Formula & Symmetry & Functional & Result & experiment \\
\hline
HfLi2S3 & C2/m, monoclinic & DFT (PBE) & volume 17.9 Å³ per atom & - \\
CuEu2LiSb2 & P-3m1, trigonal & r2SCAN meta-GGA & bulk modulus 45 GPa & - \\
LiAl(CN2)2 & C2/m & HSE06 hybrid DFT & calculated least direct gap 5.13 eV; density 2.41 g/cm³; energy above competing phases 85 meV/atom & - \\
F6K2MnNa & P4/mnc, tetragonal & r2SCAN+U & bulk modulus 49 GPa & - \\
magnesium tetraphosphide (MgP4) & P21/c, monoclinic & r2SCAN meta-GGA & density 2.49 g/cm³; energy above competing phases -111 meV/atom; cohesive energy 3.45 eV/atom & density = 2.56 g/cm³ (CdP4 type, powder, directly measured density) \\
B4CeOs5 & P2/m, monoclinic & r2SCAN meta-GGA & formation energy -0.27 eV per atom & - \\
CaN4P2 & I-4, tetragonal & evGW0 from PBE & least direct gap by evGW0 7.13 eV & - \\
Be2LaRh2 & I4/mmm, tetragonal & r2SCAN+rVV10 & magnetic moment 0.00 μB per atom & - \\
Li4O7V3 & P1, triclinic & r2SCAN+U & density 4.05 g/cm³ & - \\
Cs2O11P4 & C2, monoclinic & r2SCAN meta-GGA & density 2.65 g/cm³; energy above competing phases 58 meV/atom; cohesive energy 4.98 eV/atom & - \\
BiHfRh & F-43m, cubic & r2SCAN+D4 & magnetic moment 0.00 μB per atom & - \\
NaLaVO4 & Cmcm & r2SCAN+U & density 5.18 g/cm³ & - \\
rosiaite-type strontium metaantimonate & - & r2SCAN+U & volume 14.5 Å³ per atom & volume = 14.35 Å³/atom (294 K, diffraction) \\
Sc2Ga3 & P4/m & r2SCAN meta-GGA & shear modulus 56 GPa; Young's modulus 134 GPa & - \\
LiZnAs & P63mc & r2SCAN meta-GGA & formation energy -0.61 eV per atom & - \\
CsEuI3 & Pnma & r2SCAN+rVV10 & largest atomic moment 6.93 μB; magnetisation 0.34 T; lead of parallel spins over the best other order 0.0 meV per magnetic atom & - \\
magnesium hydroxybromide (Mg(OH)Br) & P63mc, hexagonal & r2SCAN+D3 & formation energy -1.80 eV per atom & - \\
MnO6Pb2Te & R3, rhombohedral & r2SCAN+U & largest atomic moment 4.19 μB; magnetisation 0.00 T; lead of parallel spins over the best other order -26 meV per magnetic atom & - \\
LiTaIrIn & F-43m & r2SCAN meta-GGA & density 13.04 g/cm³; energy above competing phases 18 meV/atom; cohesive energy 5.26 eV/atom & - \\
Rb2LiGaF6 & R-3m & DFT (PBE) & magnetic moment 0.00 μB per atom & - \\
U2FeOs & P213 & r2SCAN meta-GGA & shear modulus 44 GPa; Young's modulus 120 GPa & - \\
SrGe3As2O12 & P-3 & HSE06 hybrid DFT & calculated least direct gap 4.23 eV; density 5.53 g/cm³ & - \\
zircon-type lanthanum vanadate & - & DFT (PBE) & formation energy -3.06 eV per atom & - \\
O6SiTh2 & C2/c, monoclinic & HSE06 hybrid DFT & calculated band gap 6.08 eV & - \\
LiPrS2 & I41/amd, tetragonal & r2SCAN meta-GGA & density 3.80 g/cm³; energy above competing phases 37 meV/atom & - \\
MgAg2Sn & Fm-3m & r2SCAN meta-GGA & density 7.65 g/cm³; energy above competing phases 90 meV/atom; cohesive energy 2.71 eV/atom; states at Fermi level 0.31 per eV per atom & - \\
As2CrIrK & I-4m2, tetragonal & r2SCAN meta-GGA & magnetic moment 0.00 μB per atom & - \\
RbLuAlF7 & Cmcm & r2SCAN meta-GGA & volume 13.8 Å³ per atom & - \\
F6HLi5 & P1, triclinic & HSE06 hybrid DFT & calculated band gap 10.30 eV & - \\
Cu3Li3O8V2 & C2/c, monoclinic & r2SCAN meta-GGA & electronic permittivity by r2SCAN 5.43 & - \\
GeHfV & P4/nmm, tetragonal & r2SCAN meta-GGA & magnetic moment 0.00 μB per atom & - \\
Cl4LiMn & P21212, orthorhombic & r2SCAN+U & calculated least direct gap 1.35 eV & - \\